Simulation summary

Crystal & Symmetry & Method & Remark & Result & observed \\
\hline
rock-salt magnesium sulfide & - & B3LYP & of the electrons alone, at long wavelengths & refractive index 2.19; Δn 0.000 & refractive index = 2.268 (at 589 nm, 298 K) \\
Li2B4O7 & I41cd & LDA & - & average volume per atom 8.5 A^3/atom & volume = 8.85 Å³/atom (diffraction) \\
B4C & Cm & r²SCANh & - & θ$_D$ 1564 K & B4C (rhombohedral, R-3m): Debye temperature = 1300 K \\
CuV2S4 & Fd-3m & AM05 & - & average volume per atom 16.1 A^3/atom & - \\
Pb3Bi(PO4)3 & Cc & r²SCAN & - & heat of formation -2.08 eV atom⁻¹ & - \\
NaVSi2O6 & C2/c & revPBE+D3 & - & local spin moment on V 1.45 μB & - \\
fluorite cadmium fluoride & - & rev-vdW-DF2 & - & bulk elastic modulus 102 GPa & bulk modulus = 106 GPa \\
CsCl-type YCu & - & B3LYP & - & heat of formation -0.33 eV atom⁻¹ & formation enthalpy = -39 kJ/mol \\
titanium silicon carbide MAX phase & - & MS2 & - & magnetization M 0.00 μ_B/atom & - \\
hafnium indium carbide MAX phase & No. 194 & revTPSS & - & heat of formation -0.81 eV atom⁻¹ & - \\
Li$_2$WO$_3$(TeO$_3$) & No. 14 & LDA & - & average volume per atom 11.4 A^3/atom & volume = 12.21 Å³/atom (293 K, diffraction) \\
CuB2O4 & I-42d & HSE06+D3 & - & magnetization M 0.10 μ_B/atom & - \\
3R-ZrCl2 & R3m & HSE06 & - & theoretical direct band gap 2.18 eV & - \\
B2 ruthenium aluminide & No. 221 & r²SCAN+rVV10 & - & heat of formation -0.70 eV atom⁻¹ & formation enthalpy = -120 kJ/mol, or -0.64 eV/atom \\
ZrSiS & P4/nmm & revTPSS & - & orientation-averaged shear modulus G 97.1 GPa; orientation-averaged Young's modulus 235 GPa; isotropic transverse contraction ratio 0.213; stiffness matrix element C11 266 GPa; stiffness matrix element C12 80.3 GPa; stiffness matrix element C13 81.2 GPa & - \\
double perovskite Sr$_2$YbNbO$_6$ & - & revPBE+D3 & - & lattice constant a 5.797 Å; cell length b 5.848 Å; lattice parameter c 10.028 Å; lattice parameter β 125.09 deg & a = 5.79, b = 5.817 Å (295 K, neutron powder diffraction, on the paper's own axes) \\